Task: estimate the DFT (r2SCAN) result for AgAlSe2 (silver aluminium selenide) (No. 166).
Answer: volume per atom 23.1 Å^3/atom
Experimentally, AgAlSe2 (I-42d) has a volume of 23.83 Å³/atom (diffraction).

Task: estimate the DFT-PBEsol result for ordered Cs0.5Rb0.5TlHgS2 (No. 3) (-0.5% (001) biaxial strain).
Answer: volume per atom 33.3 Å^3/atom

Q: What does r2SCAN+D3(BJ) give for Sr2GeI6 (No. 166)?
A: The volume per atom is 42.2 Å^3/atom.

Task: estimate the r2SCAN+D3(BJ)-ATM result for Bi3S3O2 (No. 139) (uniaxial [100] strain of -3%).
Answer: volume per atom 20.4 Å^3/atom
In experiments on unstrained Bi3S3O2 (I4/mmm), the volume is 20.31 Å³/atom (diffraction).

Q: What does DFT-PBEsol give for Rb2AuH5 (No. 107) (+3.6% (001) biaxial strain)?
A: The volume per atom is 20.1 Å^3/atom.

Task: estimate the DFT-PBEsol result for Ca3Ta2O8 (No. 12) (remark: doubtful: two programs disagree under PBEsol).
Answer: volume per atom 14.4 Å^3/atom

Q: What does DFT (r2SCAN) give for ordered Cs0.5K0.5HI2 (No. 97)?
A: The volume per atom is 39.5 Å^3/atom.

Task: estimate the PET-OMAD-S (machine-learned potential) result for Y4CS3 (No. 139).
Answer: volume per atom 19.4 Å^3/atom

Q: What does r2SCAN+D3(BJ) give for ZnSiSe3 (No. 148)?
A: The volume per atom is 21.3 Å^3/atom.

Q: What does MS-B86bl give for Ca4N2HI (No. 166)?
A: The volume per atom is 20.2 Å^3/atom.

Q: What does hybrid DFT (HSE06) give for LaAgSn (No. 186)?
A: The volume per atom is 26.7 Å^3/atom.

Task: estimate the PET-OMat-S (machine-learned potential) result for CaZrO3 (calcium zirconium oxide) (No. 148).
Answer: volume per atom 14.0 Å^3/atom
As measured, CaZrO3 (Pm-3m) has a volume of 12.99 Å³/atom (diffraction).

Task: estimate the SevenNet-0 (machine-learned potential) result for Ba3CaN2O (No. 123).
Answer: volume per atom 25.3 Å^3/atom

Task: estimate the SevenNet-l3i5 (machine-learned potential) result for ZnSe (zinc(II) selenide) (No. 160).
Answer: volume per atom 23.7 Å^3/atom
When ZnSe (F-43m) is measured, the volume is 22.76 Å³/atom (diffraction).

Task: estimate the DFT (r2SCAN) result for Ca2Cd2AsS2Cl (No. 44).
Answer: volume per atom 24.1 Å^3/atom

Q: What does DFT (r2SCAN) give for Sc3GeC (No. 221)?
A: The volume per atom is 17.4 Å^3/atom.

Q: What does WC give for SiSe2 (silicon diselenide) (No. 122) (at 6 gigapascals)?
A: The volume per atom is 21.3 Å^3/atom.
Experiment gives SiSe2 (Ibam) at ambient pressure a volume of 28.28 Å³/atom (diffraction).

Q: What does DFT (r2SCAN) give for W4MoC4 (No. 87)?
A: The volume per atom is 11.0 Å^3/atom.

Task: estimate the PET-MAD-S 1.6+D3(BJ) (machine-learned potential) result for GeSiCSn (No. 9).
Answer: volume per atom 17.6 Å^3/atom

Q: What does DFT (LDA) give for Ge4SF6 (No. 146)?
A: The volume per atom is 15.5 Å^3/atom.

Task: estimate the DFT (r2SCAN) result for ordered In0.75Al0.25As0.5Sb0.5 (No. 156) (at 6 gigapascals).
Answer: volume per atom 27.5 Å^3/atom

Q: What does r2SCAN+SOC give for SrCdIn (C2/m)?
A: The volume per atom is 29.2 Å^3/atom.

Task: estimate the MACE-MPA-0 (machine-learned potential) result for MgCd5Te6 (No. 21).
Answer: volume per atom 36.5 Å^3/atom

Task: estimate the mBEEF result for CMo2 (No. 164) (-1.5% (10-10) biaxial strain).
Answer: volume per atom 12.1 Å^3/atom